Relaxed structures from a DFT study of a vacancy on Ga's site in GaSb (F-43m)

They can include metastable forms, forms that only their symmetry keeps from distorting, and reference structures, such as a clean host or a free molecule. Many lattices were held, and may come from another functional.

A supercell with the defect (31 Ga and 32 Sb atoms, charge -3), relaxed in r2SCAN:
63
Lattice="0 12.2716 0 -12.2716 0 0 0 0 12.2716" pbc="T T T"
Ga -6.135 6.134 -0.001
Ga -9.276 2.997 0.089
Ga -2.997 9.275 0.089
Sb -10.918 1.351 1.354
Sb -1.353 10.919 1.353
Sb -4.569 1.525 1.523
Sb -7.679 4.591 1.525
Sb -1.527 4.57 1.526
Sb -10.746 7.703 1.527
Sb -4.592 7.678 1.524
Sb -7.704 10.744 1.525
Ga -9.274 0.086 2.998
Ga -12.183 2.998 2.996
Ga -0.09 9.274 2.997
Ga -2.999 12.184 2.996
Ga -6.13 3.05 3.051
Ga -9.219 6.142 3.052
Ga -3.053 6.129 3.053
Ga -6.143 9.218 3.051
Sb -7.679 1.522 4.593
Sb -1.528 1.528 4.566
Sb -10.746 4.591 4.593
Sb -4.597 4.593 4.594
Sb -7.678 7.677 4.596
Sb -1.524 7.677 4.593
Sb -10.748 10.745 4.567
Sb -4.592 10.744 4.592
Ga -0.003 0.001 6.134
Ga -9.22 3.049 6.142
Ga -3.054 3.052 6.129
Ga -12.27 6.135 6.136
Ga -6.139 6.133 6.133
Ga -9.222 9.22 6.13
Ga -3.052 9.217 6.143
Ga -6.136 12.267 6.135
Sb -10.749 1.526 7.703
Sb -4.594 1.523 7.677
Sb -7.677 4.594 7.674
Sb -1.526 4.592 7.677
Sb -10.747 7.679 7.681
Sb -4.599 7.673 7.673
Sb -7.681 10.747 7.681
Sb -1.527 10.745 7.703
Ga -6.144 3.051 9.217
Ga -9.219 6.129 9.219
Ga -3.054 6.142 9.216
Ga -6.13 9.218 9.219
Ga -2.998 0.088 9.274
Ga -0.091 2.998 9.274
Ga -12.184 9.276 9.276
Ga -9.278 12.184 9.274
Sb -7.706 1.527 10.744
Sb -10.746 4.568 10.744
Sb -4.593 4.591 10.744
Sb -7.679 7.679 10.748
Sb -1.529 7.704 10.743
Sb -4.568 10.744 10.745
Sb -1.354 1.352 10.918
Sb -10.919 10.92 10.921
Ga -2.997 2.998 12.182
Ga -9.275 9.274 12.184
Ga -6.138 -0.001 12.269
Ga -0.001 6.137 12.27

A supercell with the defect (107 Ga and 108 Sb atoms, charge -3), relaxed in r2SCAN:
215
Lattice="0 18.4074 0 -18.4074 0 0 0 0 18.4074" pbc="T T T"
Ga -12.312 0 0
Ga -6.095 0 0
Ga -9.203 3.059 0
Ga -12.283 6.124 0.01
Ga 0 6.096 0
Ga -15.348 9.204 0
Ga -9.203 9.204 0
Ga -3.059 9.204 0
Ga -6.123 12.284 0.01
Ga 0 12.312 0
Ga -9.203 15.349 0
Ga -15.421 2.987 0.092
Ga -2.986 15.421 0.092
Sb -17.068 1.34 1.341
Sb -1.341 17.067 1.341
Sb -10.75 1.529 1.53
Sb -4.552 1.527 1.528
Sb -13.825 4.583 1.524
Sb -7.662 4.593 1.532
Sb -1.528 4.551 1.528
Sb -16.879 7.657 1.53
Sb -10.74 7.668 1.533
Sb -4.594 7.661 1.532
Sb -13.814 10.746 1.532
Sb -7.668 10.739 1.533
Sb -1.529 10.749 1.53
Sb -10.747 13.813 1.532
Sb -4.583 13.824 1.524
Sb -16.881 13.855 1.528
Sb -13.856 16.88 1.528
Sb -7.658 16.878 1.53
Ga -15.421 0.093 2.986
Ga -18.314 2.987 2.986
Ga -6.108 3.044 3.043
Ga -3.043 6.108 3.043
Ga -15.363 12.3 3.043
Ga -12.299 15.364 3.043
Ga -0.093 15.421 2.986
Ga -2.986 18.315 2.986
Ga -9.203 0 3.059
Ga -12.284 3.068 3.067
Ga -15.339 6.123 3.067
Ga -9.199 6.13 3.062
Ga -12.278 9.208 3.062
Ga -6.129 9.2 3.062
Ga 0 9.204 3.059
Ga -9.207 12.278 3.062
Ga -3.067 12.285 3.067
Ga -6.122 15.34 3.067
Sb -13.825 1.523 4.584
Sb -7.662 1.531 4.594
Sb -1.528 1.527 4.552
Sb -16.884 4.583 4.584
Sb -10.738 4.599 4.599
Sb -4.593 4.592 4.593
Sb -13.809 7.67 4.599
Sb -7.668 7.667 4.6
Sb -1.532 7.661 4.594
Sb -16.876 10.746 4.594
Sb -10.741 10.74 4.6
Sb -4.599 10.737 4.599
Sb -13.815 13.814 4.593
Sb -7.67 13.808 4.599
Sb -1.524 13.824 4.584
Sb -16.881 16.88 4.552
Sb -10.747 16.875 4.594
Sb -4.583 16.884 4.584
Ga -12.283 0.01 6.123
Ga 0 0 6.095
Ga -3.043 3.044 6.108
Ga -15.339 3.068 6.122
Ga -9.199 3.063 6.129
Ga -18.397 6.124 6.123
Ga -12.274 6.134 6.133
Ga -6.126 6.127 6.126
Ga -15.345 9.208 6.129
Ga -9.203 9.204 6.131
Ga -3.062 9.2 6.129
Ga -12.281 12.281 6.126
Ga -6.133 12.275 6.133
Ga -0.01 12.284 6.123
Ga -9.207 15.345 6.129
Ga -3.067 15.34 6.122
Ga -15.363 15.364 6.108
Ga -6.123 18.398 6.123
Sb -16.879 1.529 7.658
Sb -10.74 1.532 7.668
Sb -4.594 1.531 7.662
Sb -13.809 4.599 7.67
Sb -7.668 4.599 7.668
Sb -1.532 4.593 7.662
Sb -16.875 7.668 7.668
Sb -10.739 7.669 7.67
Sb -4.6 7.667 7.668
Sb -13.808 10.74 7.668
Sb -7.669 10.738 7.67
Sb -1.533 10.739 7.668
Sb -16.876 13.813 7.662
Sb -10.741 13.808 7.668
Sb -4.599 13.808 7.67
Sb -13.814 16.875 7.662
Sb -7.668 16.874 7.668
Sb -1.529 16.878 7.658
Ga -15.348 0 9.203
Ga -9.203 0 9.203
Ga -3.059 0 9.203
Ga -12.278 3.063 9.207
Ga -6.129 3.063 9.199
Ga 0 3.059 9.203
Ga -15.345 6.13 9.207
Ga -9.203 6.132 9.203
Ga -3.062 6.13 9.199
Ga -12.275 9.204 9.203
Ga -6.131 9.204 9.203
Ga 0 9.204 9.203
Ga -15.345 12.278 9.199
Ga -9.203 12.276 9.203
Ga -3.062 12.278 9.207
Ga -12.278 15.345 9.199
Ga -6.129 15.345 9.207
Ga 0 15.349 9.203
Sb -13.814 1.531 10.747
Sb -7.668 1.532 10.74
Sb -16.876 4.593 10.747
Sb -10.741 4.599 10.741
Sb -4.599 4.599 10.738
Sb -13.808 7.667 10.741
Sb -7.669 7.669 10.739
Sb -1.533 7.668 10.74
Sb -16.875 10.739 10.74
Sb -10.739 10.738 10.739
Sb -4.6 10.74 10.741
Sb -13.809 13.808 10.738
Sb -7.668 13.808 10.741
Sb -1.532 13.813 10.747
Sb -10.74 16.874 10.74
Sb -4.594 16.875 10.747
Sb -1.529 1.529 10.75
Sb -16.879 16.878 10.75
Ga -6.123 0.01 12.283
Ga 0 0 12.311
Ga -15.363 3.044 12.299
Ga -9.207 3.063 12.278
Ga -3.067 3.068 12.284
Ga -12.281 6.127 12.281
Ga -6.133 6.134 12.274
Ga -0.01 6.124 12.283
Ga -15.345 9.2 12.278
Ga -9.203 9.204 12.275
Ga -3.062 9.208 12.278
Ga -18.397 12.284 12.283
Ga -12.274 12.275 12.274
Ga -6.126 12.281 12.281
Ga -15.339 15.34 12.284
Ga -9.199 15.345 12.278
Ga -3.043 15.364 12.299
Ga -12.283 18.398 12.283
Sb -10.747 1.531 13.814
Sb -4.583 1.523 13.825
Sb -13.815 4.592 13.815
Sb -7.67 4.599 13.809
Sb -1.524 4.583 13.825
Sb -16.876 7.661 13.814
Sb -10.741 7.667 13.808
Sb -4.599 7.67 13.809
Sb -13.809 10.737 13.809
Sb -7.668 10.74 13.808
Sb -1.532 10.746 13.814
Sb -16.884 13.824 13.825
Sb -10.738 13.808 13.809
Sb -4.593 13.814 13.815
Sb -13.825 16.884 13.825
Sb -7.662 16.875 13.814
Sb -16.881 1.527 13.856
Sb -1.528 16.88 13.856
Ga -9.203 0 15.348
Ga -6.122 3.068 15.339
Ga -9.207 6.13 15.345
Ga -3.067 6.123 15.339
Ga -12.278 9.2 15.345
Ga -6.129 9.208 15.345
Ga 0 9.204 15.348
Ga -15.339 12.285 15.339
Ga -9.199 12.278 15.345
Ga -12.284 15.34 15.339
Ga -2.986 0.093 15.421
Ga -12.299 3.044 15.363
Ga -0.093 2.987 15.421
Ga -15.363 6.108 15.363
Ga -3.043 12.3 15.363
Ga -18.314 15.421 15.421
Ga -6.108 15.364 15.363
Ga -15.421 18.315 15.421
Sb -13.856 1.527 16.881
Sb -7.658 1.529 16.879
Sb -16.881 4.551 16.881
Sb -10.747 4.593 16.876
Sb -4.583 4.583 16.885
Sb -13.814 7.661 16.876
Sb -7.668 7.668 16.875
Sb -1.529 7.657 16.879
Sb -16.879 10.749 16.879
Sb -10.74 10.739 16.875
Sb -4.594 10.746 16.876
Sb -13.825 13.824 16.885
Sb -7.662 13.813 16.876
Sb -1.528 13.855 16.881
Sb -10.75 16.878 16.879
Sb -4.552 16.88 16.881
Sb -1.341 1.34 17.068
Sb -17.068 17.067 17.068
Ga -2.986 2.987 18.314
Ga -15.421 15.421 18.314
Ga -6.123 6.124 18.397
Ga -12.283 12.284 18.397

A supercell with the defect (31 Ga and 32 Sb atoms, charge -3), relaxed in HSE06 with r2SCAN's correction to the forces for the k-mesh:
63
Lattice="0 12.2056 0 -12.2056 0 0 0 0 12.2056" pbc="T T T"
Ga -6.103 0 -0.001
Ga -6.103 6.103 -0.001
Ga 0 6.103 0
Ga -9.225 2.981 0.087
Ga -2.982 9.225 0.089
Sb -10.862 1.345 1.342
Sb -1.346 10.861 1.346
Sb -4.544 1.519 1.518
Sb -1.519 4.545 1.518
Sb -7.637 4.569 1.517
Sb -4.57 7.637 1.518
Sb -10.688 7.663 1.518
Sb -7.662 10.688 1.518
Ga -9.226 0.088 2.98
Ga -12.119 2.98 2.98
Ga -6.097 3.036 3.036
Ga -9.17 6.11 3.036
Ga -3.037 6.096 3.036
Ga -6.111 9.169 3.036
Ga -0.089 9.224 2.982
Ga -2.983 12.117 2.982
Sb -1.518 1.518 4.544
Sb -10.687 10.687 4.543
Sb -7.638 1.517 4.568
Sb -10.688 4.569 4.567
Sb -4.573 4.572 4.572
Sb -7.633 7.633 4.572
Sb -1.519 7.636 4.569
Sb -4.57 10.688 4.57
Ga -6.104 0 6.104
Ga 0 0 6.103
Ga -9.169 3.037 6.109
Ga -3.036 3.037 6.095
Ga -6.103 6.103 6.103
Ga 0 6.103 6.103
Ga -9.169 9.169 6.096
Ga -3.037 9.169 6.11
Sb -4.567 1.518 7.637
Sb -7.633 4.573 7.633
Sb -1.518 4.569 7.637
Sb -10.688 7.639 7.638
Sb -4.573 7.634 7.633
Sb -7.638 10.689 7.638
Sb -10.687 1.52 7.661
Sb -1.519 10.687 7.661
Ga -2.98 0.088 9.225
Ga -6.109 3.037 9.168
Ga -0.088 2.981 9.225
Ga -9.169 6.097 9.169
Ga -3.037 6.11 9.169
Ga -12.118 9.227 9.227
Ga -6.096 9.17 9.169
Ga -9.226 12.119 9.226
Sb -7.661 1.52 10.686
Sb -10.686 4.546 10.686
Sb -4.568 4.569 10.688
Sb -7.638 7.639 10.688
Sb -1.518 7.663 10.687
Sb -4.543 10.688 10.687
Sb -1.342 1.345 10.862
Sb -10.863 10.866 10.864
Ga -2.981 2.98 12.118
Ga -9.227 9.227 12.118

A supercell with the defect (31 Ga and 32 Sb atoms, charge -3), relaxed in PBEsol with r2SCAN's correction to the forces for the k-mesh:
63
Lattice="0 12.2541 0 -12.2541 0 0 0 0 12.2541" pbc="T T T"
Ga -6.127 0 0
Ga -6.127 6.127 0
Ga 0 6.127 0
Ga -9.275 2.979 0.091
Ga -2.979 9.275 0.091
Sb -10.945 1.309 1.309
Sb -1.309 10.945 1.309
Sb -4.558 1.524 1.524
Sb -7.674 4.58 1.519
Sb -1.524 4.558 1.524
Sb -10.73 7.696 1.524
Sb -4.579 7.675 1.519
Sb -7.696 10.731 1.524
Ga -9.275 0.09 2.979
Ga -12.164 2.979 2.979
Ga -6.121 3.047 3.047
Ga -9.207 6.133 3.047
Ga -3.047 6.121 3.047
Ga -6.133 9.207 3.047
Ga -0.091 9.275 2.979
Ga -2.979 12.163 2.979
Sb -7.674 1.52 4.579
Sb -1.524 1.524 4.558
Sb -10.734 4.58 4.579
Sb -4.589 4.59 4.589
Sb -7.664 7.665 4.589
Sb -1.519 7.675 4.579
Sb -10.73 10.731 4.558
Sb -4.579 10.735 4.579
Ga -6.127 0 6.127
Ga 0 0 6.127
Ga -9.207 3.047 6.133
Ga -3.047 3.047 6.121
Ga -6.127 6.127 6.127
Ga 0 6.127 6.127
Ga -9.207 9.207 6.121
Ga -3.047 9.207 6.133
Sb -10.73 1.524 7.696
Sb -4.579 1.52 7.674
Sb -7.664 4.59 7.664
Sb -1.519 4.58 7.674
Sb -10.734 7.675 7.674
Sb -4.589 7.665 7.664
Sb -7.674 10.735 7.674
Sb -1.524 10.731 7.696
Ga -6.133 3.047 9.207
Ga -9.207 6.121 9.207
Ga -3.047 6.133 9.207
Ga -6.121 9.207 9.207
Ga -2.979 0.09 9.275
Ga -0.091 2.979 9.275
Ga -12.164 9.275 9.275
Ga -9.275 12.163 9.275
Sb -7.696 1.524 10.73
Sb -10.73 4.558 10.73
Sb -4.579 4.58 10.735
Sb -7.674 7.675 10.735
Sb -1.524 7.696 10.73
Sb -4.558 10.731 10.73
Sb -1.309 1.309 10.945
Sb -10.945 10.945 10.945
Ga -2.979 2.979 12.164
Ga -9.275 9.275 12.164
